Computed values

We ran r²SCAN on HfRuFeAl (F-43m, #216) (remark: doubtful) and found that its lowest optical phonon at the zone centre (negative if imaginary) is -234.6 cm⁻¹.
We ran LDA on GaBrI2 (Cm, #8) (at the lattice parameters of AlBrI2) (remark: without LO-TO splitting) and found that its top optical phonon is 294 cm-1.
When MgCN2 (R-3m, #166) (+2% (0001) biaxial strain, out-of-plane dimension fixed) is calculated with r²SCAN, the theoretical smallest direct gap is 5.032 eV.
When zinc blende ZnO ([001], [110] shear strain component = +1.12%) is calculated with r²SCAN, the mean distance to the nearest neighbour is 1.976 Å, the shortest distance from Zn to its first shell of neighbours is 1.976 Å and the longest distance from Zn to its first shell of neighbours is 1.977 Å.
We ran GGA-PBEsol on TiV (Cmmm, #65) (at the lattice parameters of TiNb) and found that its net moment is 0.69 μB/atom.
When Sr2CaSbBr2Cl (P4/mmm, #123) is calculated with HSE06 (remark: without LO-TO splitting), the top optical phonon is 192 cm-1.
When ScInAl2N4 (C2/m) is calculated with HSE06, the theoretical band gap is 3.20 eV.
Measurements on unstrained BaBiO3 (R-3) find a volume of 16.52 Å³/atom (diffraction). When rhombohedral BaBiO3 (R-3) (+2.25% biaxial strain in the (11-20) plane) is calculated with LDA, the volume is 16.5 Å³/atom.
When CsRhTe2 (R-3m, #166) is calculated with GGA-PBEsol, the elastic constant C13 is 28.09 GPa, the elastic constant C33 is 58.02 GPa, the elastic constant C44 is 24.21 GPa, the Poisson's ratio (Hill average) is 0.276, the longitudinal speed of sound in a polycrystal is 3.401 km/s and the transverse speed of sound in a polycrystal is 1.892 km/s.
When Hf3TiRh2 (P4mm, #99) (-1.5% biaxial strain parallel to (001)) is calculated with SCAN, the density of states within about 0.2 eV of the Fermi level is 0.557 states/eV per atom, the energy relative to the unstrained cell is 5.080 meV/atom and the mean in-plane stress, positive in tension is -3.465 GPa.
We ran PET-OMAD-S (machine-learned potential) on rock salt CsBr and found that its volume is 46.4 Å³/atom.
As measured, Fe2CoGa (L2_1, Fm-3m) has a saturation moment per atom of 1.27 μB. When inverse Heusler Fe2CoGa is calculated with GGA-PBEsol, the net moment is 1.24 μB/atom.
We ran optB88-vdW on Ba2BiTaO6 (R-3) and found that its energy of formation is -2.94 eV/atom.
We ran GGA-PBEsol on CdSnAsSb (R3m, #160) (+4.5% uniaxial deformation along [0001]) and found that its density of states within about 0.2 eV of the Fermi level is 0.109 states/eV per atom, its energy relative to the unstrained cell is 11.88 meV/atom and its uniaxial stress, positive in tension is 2.655 GPa.
We ran BLYP on Ti3Zr (Cmmm) and found that its volume is 19.4 Å³/atom.
When Ag2CdGeTe2Se2 (C2, #5) (+1.5% biaxial strain parallel to (100)) is calculated with PET-OMAD-S (machine-learned potential), the energy relative to the unstrained cell is 1.575 meV/atom and the mean in-plane stress, positive in tension is 0.559 GPa.